orthorhombic TaNb2Mn in Immm by MACE-MPA-0 (machine-learned potential) (remark: without LO-TO splitting) → top optical phonon 262 cm-1
tetragonal LaPt2Cu2 in P4/mmm by GGA-PBEsol (remark: without LO-TO splitting) → top optical phonon 248 cm-1
trigonal ScLaPt2Al2 in P-3m1, at 4 GPa by HISS (remark: without LO-TO splitting) → top optical phonon 345 cm-1
tetragonal BaEu4Sc in P4/mmm by GGA-PBEsol (remark: without LO-TO splitting) → top optical phonon 155 cm-1
orthorhombic IrB2 in Pmmn by PET-MAD-S 1.6 (machine-learned potential) (remark: without LO-TO splitting) → top optical phonon 784 cm-1
monoclinic CsRb2NbSe3Te in Cm, +2% uniaxial strain along [010] by r²SCAN (remark: without LO-TO splitting) → top optical phonon 319 cm-1
tetragonal ordered CdS0.6Te0.4 in I-4m2, -2.25% uniaxial strain along [001], other dimensions held by Stillinger-Weber (force field) (remark: without LO-TO splitting) → top optical phonon 382 cm-1
tetragonal CaMgBi in I4/mmm by PET-OMAD-S (machine-learned potential) (remark: without LO-TO splitting) → top optical phonon 228 cm-1
L10 AuCu, +2% uniaxial strain along [110] by HSEsol (remark: doubtful: it relaxed to a cell whose proportions differ from the given one's by over 8%; without LO-TO splitting) → top optical phonon 199 cm-1
rhombohedral CsWBr6 in R-3m, +1.5% biaxial strain in the (0001) plane by HSE (remark: without LO-TO splitting) → top optical phonon 231 cm-1
γ-InSe in R3m, -1.2% biaxial strain in the (0001) plane by rev-vdW-DF2 (remark: without LO-TO splitting) → top optical phonon 222 cm-1; vs measured: unstrained InSe (gamma (layered), R3m): highest zone-centre phonon 227 cm⁻¹ (Raman)
NbPd2 in I4/mmm by HSEsol (remark: without LO-TO splitting) → top optical phonon 222 cm-1